Computed values

[GGA-PBEsol] double perovskite NaLa₂TaO₆: volume = 13.7 Å³/atom
[HSE06] monoclinic strontium titanium vanadium oxide (SrTiV₂O₈) (C2/m, #12): theoretical smallest direct gap = 3.903 eV, energy relative to the P-3m1 structure = -9.41 meV/atom
[r²SCAN] tetragonal Co-Pd-Mn compound Co₂PdMn₄ (I4mm, #107) (remark: not the ground state; doubtful): magnetic moment = 1.42 μB/atom
[TASK] tetragonal calcium iron molybdenum oxide (Ca₂FeMoO₆) (P4/mmm, #123): density of states within about 0.2 eV of the Fermi level = 0.271 states/eV per atom, spin polarisation near the Fermi level = 14.09 %, largest spin moment on one atom = 4.167 μB [experimental value: Ca2FeMoO6 (P21/c): ordered moment = 4 μB (for Fe, neutron diffraction)]
[TASK] triclinic C₂H₁₈CdN₂O₁₂S₂ (P-1, #2), at 1 GPa: electron effective mass = 1.01 m_e
[rev-vdW-DF2] AlGaPbBr6 (R3), +1% uniaxial strain along [11-20]: volume = 33.5 Å³/atom
[r²SCAN] rhombohedral gallium cobalt fluoride (GaCoF₆) (R-3, #148): volume = 11.6 Å³/atom
[r²SCAN] monoclinic ordered Ta₀.₂₅Nb₀.₇₅N (Cm, #8): density of states within about 0.4 eV of the Fermi level = 0.191 states/eV per atom, energy relative to the Pmm2 order = -0.308 meV/atom
[r²SCAN+D3(BJ)-ATM] monoclinic Ca-Pd-Ga compound CaPdGa (P2₁/c, #14): volume = 20.4 Å³/atom
[BEEF-vdW] tetragonal Ta-V-Al compound TaVAl₆ (P4/mmm, #123): density of states within about 0.4 eV of the Fermi level = 0.232 states/eV per atom
[GGA-PBEsol] monoclinic Ag₄Cd₂SnGeS₈ (Pm, #6): hole mass (harmonic mean over directions) = 0.230 m_e
[PET-OMat-S (machine-learned potential)] tetragonal ordered Ta₀.₅Nb₀.₅S₄ (P422, #89): elastic constant C44 = 41.70 GPa, Poisson's ratio (Hill average) = 0.178, longitudinal speed of sound in a polycrystal = 5.286 km/s, transverse speed of sound in a polycrystal = 3.307 km/s, elastic Debye temperature = 409.1 K
[PET-MAD-S 1.6 (machine-learned potential)] InGa6As5Sb2 (Imm2): lowest optical phonon at the zone centre (negative if imaginary) = 36.92 cm⁻¹
[GGA-PBEsol] Fe5Co2Ni (R3m): transverse speed of sound in a polycrystal = 3.267 km/s, elastic Debye temperature = 489.3 K
[AM05] La3CuHfSe7 (P63) (remark: doubtful: it includes the strain energy of another functional's geometry): formation energy = -1.60 eV/atom
[rev-vdW-DF2] L10 AuCu (P4/mmm, #123), +0.8% uniaxial strain along [110] (remark: doubtful): mean Fermi velocity = 9.170 10⁵ m/s
[PET-OMat-S (machine-learned potential)] Ag2PdSn (P3m1): lowest optical phonon at the zone centre (negative if imaginary) = 47.61 cm⁻¹
[MACE-MPA-0 (machine-learned potential)] monoclinic Ta-Nb-Fe-Ir compound Ta₂Nb₄FeIr (Pm, #6): volume = 16.9 Å³/atom
[optPBE-vdW] monoclinic Co-Pd-Ni compound CoPd₄Ni₈ (C2/m, #12): density of states within about 0.4 eV of the Fermi level = 1.415 states/eV per atom, spin polarisation near the Fermi level = -62.57 %, largest spin moment on one atom = 1.832 μB
[r²SCAN] hexagonal baria (P6₃mc, #186): elastic constant C11 = 71.65 GPa, elastic constant C12 = 75.18 GPa, elastic constant C13 = 24.63 GPa, elastic constant C33 = 57.73 GPa, elastic constant C44 = 20.59 GPa
[GGA-PBEsol] rhombohedral SbScO₃ (R3m, #160): theoretical band gap = 3.25 eV
[HSE06+D3] monoclinic SbAlI₆ (C2/m, #12): lattice constant a = 16.14 Å, lattice constant b = 13.45 Å, lattice constant c = 7.499 Å, density = 4.092 g/cm³, mean distance to the nearest neighbour = 2.608 Å, β of the conventional cell = 114.9 ° [experimental value: a = 16.44, b = 13.183, c = 7.289 Å (single crystal, single-crystal X-ray diffraction, on the paper's own axes); SbAlI6 (monoclinic): density = 4.39 g/cm³ (calculated from X-ray cell)]
[PET-MAD-S 1.6 (machine-learned potential)] hexagonal La₃Sb₂Te (P6₃/mmc, #194): volume = 35.2 Å³/atom
[r²SCAN+D3(BJ)] rhombohedral lanthanum molybdenum oxide (La₆MoO₁₂) (R-3, #148): formation energy = -3.47 eV/atom
[HSE06] tetragonal V-Ta-Al compound V₃Ta₂Al (P4/mmm, #123): density of states within about 0.2 eV of the Fermi level = 0.740 states/eV per atom
[HSE06] Ca2AuO2Cl (R-3m), -2% biaxial strain in the (0001) plane: theoretical smallest direct gap = 3.979 eV, energy relative to the unstrained cell = 6.330 meV/atom, mean in-plane stress, positive in tension = -2.719 GPa
[HSE06+D3] H3Se2 (P1), at 4 GPa: longest distance from Se to its first shell of neighbours = 1.496 Å, change in volume = -27.58 %
[r²SCAN+D3(BJ)-ATM] Hf2IrAl5 (C2/m): volume = 16.6 Å³/atom
[PET-OMat-S (machine-learned potential)] stillwellite-type lead borophosphate, +1.2% biaxial strain in the (10-10) plane: energy relative to the unstrained cell = 1.919 meV/atom, mean in-plane stress, positive in tension = 2.057 GPa
[GGA-PBEsol] HfZrCu2Ga2 (P-6m2), +1% uniaxial strain along [0001], other dimensions held: theoretical band gap = 0.00 eV
[HSE06] tetragonal calcium nickel chloride (CaNiCl₄) (I4/mcm, #140): formation energy = -1.64 eV/atom
[HSE06] monoclinic copper zinc silicide (Cu₂ZnSi₂) (C2/m, #12): formation energy = 0.12 eV/atom